Simulation summary

Q: What does hybrid DFT (HSE06) give for a Si-for-Al substitution in ordered ZrIn₀.₅Al₀.₅ (I4/mmm) (1 in 8)?
A: The density of states within about 0.4 eV of the Fermi level is 0.496 states/eV per atom.

Task: estimate the hybrid DFT (HSE06) result for the (100) surface plane of ordered InAs₀.₆Sb₀.₄ (C2/m) (9.3 Å film).
Answer: work function 4.6 eV

Task: estimate the DFT (PBEsol) result for a sheet of InSiTeS2 (remark: doubtful: the cell and its end members may not have kept one structure).
Answer: energy of mixing from InSiTe3 and InSiS3 as such sheets 10.51 meV/atom

Task: estimate the r²SCAN+rVV10 result for a neutral vacancy on the Mo sublattice (site 4 of 4) in ordered MoSe₀.₂₅Te₁.₇₅ (Cm) (24-atom cell, from the pure elements).
Answer: formation energy 3.5 eV

Task: estimate the DFT (PBEsol) result for a vanadium-for-Cd substitution (next to 3 S and 1 Te) in Cd2 Mg1 S1 Te2 (P3m1) (1 in 8) (remark: doubtful: the moment doesn't fit the electron count, so bands are partly filled on this k-mesh).
Answer: net spin moment of the cell 2.889 μB and largest spin moment on one atom 2.231 μB

Q: What does hybrid DFT (HSE06) give for the (101̄1) surface plane of hexagonal FeGe (4.8 Å film)?
A: The density of states within about 0.2 eV of the Fermi level is 0.258 states/eV per atom, the spin polarisation near the Fermi level is -19.48 % and the largest spin moment on one atom is 2.742 μB.

Q: What does r²SCAN+rVV10 give for a Co-for-Pd substitution in In4 Pd3 Pt1 (R3) (1 in 12) (remark: doubtful: it includes the strain energy of another functional's geometry)?
A: The substitution energy is 1.7 eV.

Q: What does DFT (r2SCAN) give for a neutral vacancy on the Al sublattice (site 4 of 4) in ordered In₀.₁₂₅Ga₀.₂₅Al₀.₆₂₅N (Pmm2) (32-atom cell, from the pure elements)?
A: The formation energy is 7.7 eV.

Q: What does r²SCAN+D3(BJ) give for a neutral vacancy on the W sublattice (site 3 of 3) in Nb1 S5 Se3 W3 (P3m1) (36-atom cell)?
A: The mean outward shift of the defect site's first shell of neighbours is 0.022 Å and the largest shift of a host atom is 0.167 Å.

As measured, Al1 Pt1 U1 (P-62m) has an ordered moment of 1.16 μB (for U, 2 K, polarized neutron diffraction).
Q: What does DFT (r2SCAN) give for Al1 Pt1 U1 (P6̄2m)?
A: The density of states within about 0.4 eV of the Fermi level is 1.047 states/eV per atom, the spin polarisation near the Fermi level is 54.95 % and the largest spin moment on one atom is 2.231 μB.

Q: What does DFT (PBEsol) give for an Ag-for-Ni substitution in Fe7 Ni2 (P3̄m1) (1 in 8)?
A: The density of states within about 0.4 eV of the Fermi level is 1.090 states/eV per atom, the spin polarisation near the Fermi level is -44.57 %, the net spin moment of the cell is 76.59 μB and the largest spin moment on one atom is 2.694 μB.

Q: What does DFT (r2SCAN) give for the (110) surface plane of Cr1 Fe1 Si1 V1 (F4̄3m) (8.0 Å film) (remark: doubtful)?
A: The work function is 4.6 eV.

Task: estimate the BEEF-vdW result for the (110) surface plane of Ag8 In3 (C2/m) (3.7 Å film).
Answer: density of states within about 0.2 eV of the Fermi level 0.419 states/eV per atom

Q: What does hybrid DFT (HSE06) give for the (112̄0) surface plane of Cu1 Hf1 Zn1 (P6̄m2) (12.8 Å film)?
A: The computed band gap is 0.0 eV.

Task: estimate the r²SCAN-L result for MgNi2Al (Fm-3m).
Answer: density of states within about 0.4 eV of the Fermi level 0.560 states/eV per atom

Task: estimate the DFT (PBEsol) result for a Ga-for-Ir substitution in L10 VIr (25% Ga).
Answer: density of states within about 0.4 eV of the Fermi level 0.929 states/eV per atom